optB86b-vdW run on ZrTe (Fm-3m) (remark: doubtful) finished: average v_F = 5.340 10⁵ m/s
DFT (PBE) run on SnHfO4 (#14) (remark: doubtful: it includes the strain energy of another functional's geometry) finished: formation enthalpy = -2.47 eV per atom
rev-vdW-DF2 run on Y2InN3 (C2/c) finished: calculated band gap = 1.14 eV
DFT (PBE) run on ordered HgSe0.5Te0.5 (#160) (remark: doubtful) finished: elastic constant C44 = 10.80 GPa, VRH Poisson's ratio = 0.354, speed of sound (longitudinal, polycrystalline) = 2.686 km s⁻¹, polycrystalline shear wave velocity = 1.277 km s⁻¹, θ_D from elastic constants = 131.8 K
DFT-LDA run on Bi4SSe3I4 (#6) (remark: doubtful) finished: hole effective mass (harmonic mean over directions) = 0.737 m₀
DFT (PBE) run on Ag2As2S3Te3 (#8), (001) in-plane biaxial strain of -0.5% finished: volume per atom = 30.5 A^3/atom
PET-OMat-S (machine-learned potential) run on AlMoTi2C2 (#186) finished: modulus of rigidity (Hill average) = 126.5 GPa, VRH-averaged elastic modulus E = 306.9 GPa, elastic constant C11 = 335.3 GPa, elastic constant C12 = 85.42 GPa, elastic constant C13 = 106.2 GPa, elastic constant C33 = 339.1 GPa
DFT (PBE) run on ordered Hf0.5Zr0.5Se2 (#12) (remark: doubtful: it includes the strain energy of another functional's geometry) finished: formation enthalpy = -1.39 eV per atom
DFT (PBEsol) run on MgZn3O4 (P3m1), +3% uniaxial strain along [0001] finished: calculated smallest direct gap = 1.033 eV; vs experimental value: MgZn3O4 (alloy, P63mc): band gap 3.83 eV (film, optical absorption)
DFT (PBE) run on alpha-sodium hydroxide, -4.5% uniaxial deformation along [010] (remark: doubtful) finished: lattice parameter b = 10.95 Å; vs experimental value: NaOH (Cmcm): b = 11.378 Å (294 K, X-ray diffraction, on the paper's own axes)
r²SCAN+rVV10 run on Ti3IrSi4 (Pm), +1.6% biaxial strain in the (001) plane finished: density of electronic states g(E) within roughly 0.2 eV on either side of the Fermi level = 0.474 states/eV per atom
DFT-LDA run on Mo4W2TaTi (#123) finished: elastic constant C33 = 480.0 GPa, elastic constant C44 = 95.32 GPa
PBEsol+D3(BJ) run on Ga2S3 (gallium(III) sulfide) (#167) finished: calculated band gap = 0.59 eV; vs experimental value: Ga2S3 (α): optical gap 3.42 eV (77 K)
r2SCAN meta-GGA run on WRb2Cl6 (#225) finished: VRH Poisson's ratio = 0.283, speed of sound (longitudinal, polycrystalline) = 2.655 km s⁻¹, polycrystalline shear wave velocity = 1.460 km s⁻¹, θ_D from elastic constants = 160.7 K
r2SCAN meta-GGA run on SrSe (strontium selenide) (#225), cell parameters taken from CaSe finished: average nearest-neighbor distance = 2.971 Å, mean bond length between the Sr site and its 6 nearest neighbours = 2.971 Å
DFT (PBEsol) run on ZrCuHg2 (F-43m), +3% biaxial strain in the (001) plane, other dimensions held finished: density of electronic states g(E) within roughly 0.2 eV on either side of the Fermi level = 0.432 states/eV per atom, average v_F = 5.498 10⁵ m/s, total energy per atom referenced to zero strain = 23.01 meV/atom